PbHfO3 in R-3c was studied in r²SCAN+rVV10, where its volume per atom equals 14 Å³/atom. In the lab, PbHfO3 (Pbam) shows a volume of 14.12 Å³/atom (diffraction).

Within r²SCAN+rVV10, ZnGa2Se4 in P21/m is found to have a volume per atom of 23 Å³/atom.

Within r2SCAN meta-GGA, Bi2HgSe2Cl4 in P21/c is found to have a volume per atom of 27 Å³/atom.

SrSiF6 in No. 148 was studied in r2SCAN meta-GGA, where its volume per atom equals 14 Å³/atom.

Within r2SCAN meta-GGA, HfS2 in No. 87 is found to have a volume per atom of 26 Å³/atom.

CdBi2GeO6 in No. 9 was studied in HSE06 hybrid DFT, where its volume per atom equals 15 Å³/atom.

ordered Rb0.5K0.5F3 in No. 97 was studied in r²SCAN+rVV10, where its volume per atom equals 16 Å³/atom.

Lu2SrS4 in No. 62 was studied in r2SCAN meta-GGA, where its volume per atom equals 23 Å³/atom.

Sn2Mg2Ca in No. 139 was studied in r2SCAN meta-GGA, where its volume per atom equals 25 Å³/atom.

Within r2SCAN meta-GGA, In2PbK2O6 in No. 12 is found to have a volume per atom of 16 Å³/atom.

Within DFT (PBEsol), La2SbTe in No. 166 is found to have a volume per atom of 33 Å³/atom.

Within rev-vdW-DF2, PdBi4Se6 in No. 166 is found to have a volume per atom of 27 Å³/atom.

Within r2SCAN meta-GGA, BiLa2Te in No. 166 is found to have a volume per atom of 36 Å³/atom.

Within r²SCAN+rVV10, ScGeS3 in No. 162 is found to have a volume per atom of 22 Å³/atom.

BeAg2GeTe4 in No. 82 was studied in r²SCAN+rVV10, where its volume per atom equals 28 Å³/atom.

Within r2SCAN meta-GGA, LuTaN2 in P-6m2 is found to have a volume per atom of 12 Å³/atom.

NiIr7 in P-6m2 was studied in r²SCAN+rVV10, where its volume per atom equals 14 Å³/atom.

Li2GeSe3 in No. 36 was studied in r2SCAN meta-GGA, where its volume per atom equals 24 Å³/atom.

Within r2SCAN meta-GGA, LaP in No. 194 is found to have a volume per atom of 29 Å³/atom. Experiment gives LaP (Fm-3m) a volume of 27.18 Å³/atom (diffraction).

Within r²SCAN+rVV10, Cs2KSc3Hf2S10 in Cm is found to have a volume per atom of 27 Å³/atom.

BaAc2Te4 in I-42d was studied in r²SCAN+rVV10, where its volume per atom equals 36 Å³/atom.

SrSnGeSe4 in Cc was studied in r²SCAN+rVV10, where its volume per atom equals 28 Å³/atom.

Within vdW-DF-cx, AlAuS2 in No. 166 is found to have a volume per atom of 19 Å³/atom.

AlGa2La3H18 in No. 147 was studied in r2SCAN meta-GGA, where its volume per atom equals 10 Å³/atom.

PdMg2 in No. 139 was studied in r²SCAN+rVV10, where its volume per atom equals 18 Å³/atom.

PdSn in Pnma was studied in r²SCAN+rVV10, where its volume per atom equals 19 Å³/atom. Experimentally, it has a volume of 18.74 Å³/atom (diffraction).

Within HSE06 hybrid DFT, NbRa2TlO6 in No. 225 is found to have a volume per atom of 15 Å³/atom.

Within r²SCAN+rVV10, Al2Ga2Sr in No. 139 is found to have a volume per atom of 21 Å³/atom.

Within r2SCAN meta-GGA, Pt2HgZn in P4/mmm is found to have a volume per atom of 16 Å³/atom.

Within r²SCANh, TaW2C in I4/mmm is found to have a volume per atom of 14 Å³/atom.

Within r2SCAN meta-GGA, NbPdLi2O2 in No. 187 is found to have a volume per atom of 11 Å³/atom.

Within r2SCAN meta-GGA, FeP4 in P21/c is found to have a volume per atom of 14 Å³/atom. Experiment gives FeP4 (C2221) a volume of 14.13 Å³/atom (diffraction).